First-principles data

We ran PBEsol on the (11-20) surface of ZrNb3C4 in R-3m (4.8 Å film) and found that its DOS near E_F (about ±0.2 eV) is 0.596 states/eV per atom.

We ran HSE06@PBE on the alpha-HGaO2 (010) surface (7.4 Å film) and found that its CBM depth below vacuum is 3.7 eV.

When Al2CS in R3m is calculated with PBE, the arithmetic mean of the Voigt and Reuss shear moduli is 58.26 GPa, the modulus of elasticity (Hill average) is 143.1 GPa, the C11 is 218.3 GPa and the C12 is 60.77 GPa.

We ran LDA on the InBAlAs3 (100) surface in #44 (7.6 Å film) and found that its vacuum work function is 4.8 eV.

When the (110) surface of HfGeTe4 in Cmc21 (7.7 Å film) is calculated with HSE06@PBE, the computed E_g is 1.0 eV. Measurements on bulk HfGeTe4 (Cmc21) find a band gap of 0.6 eV (UV-vis-NIR absorption).

When a neutral Ge antisite on the Si site (site 2 of 4) in SnSi4C3Ge2 in #8 (30-atom cell, from the pure elements) is calculated with PET-OMAD-S (machine-learned potential), the defect formation energy is 0.2 eV.

We ran r²SCAN on the ordered Sn0.5Ge0.5Te (010) surface in #8 (12.9 Å film) and found that its ionisation energy is 4.8 eV.

When the (11-20) surface of ZnZrO3 in R3c (7.9 Å film) is calculated with revPBE (remark: doubtful: it includes the strain energy of another functional's geometry), the surface energy per unit area is 1.0 J/m2.

We ran HSE06@PBE on Al incorporated on the In sublattice in Ag3In2BiO6 in #12 (1 in 6) and found that its computed widest DOS gap near the Fermi level E_F is 2.960 eV and its computed E_gap (HOMO-LUMO) is 2.960 eV.

We ran PBE+D3(BJ) on TiTaS2Te2 in #12 and found that its average spacing between adjacent layers is 6.434 Å.

When the bcc Fe (110) surface (8.0 Å film) is calculated with PW91, the vacuum work function is 4.8 eV. In the lab, it shows a work function of 5.05 eV (bcc, single crystal, (110) face).

When Fe at a substitutional site in Cr in #229 (1 in 32) is calculated with SCAN, the DOS near E_F (about ±0.4 eV) is 0.685 states/eV per atom, the near-E_F spin polarization is 5.91 %, the total magnetic moment per cell is 2.822 Bohr magnetons and the largest on-site spin moment is 2.412 Bohr magnetons.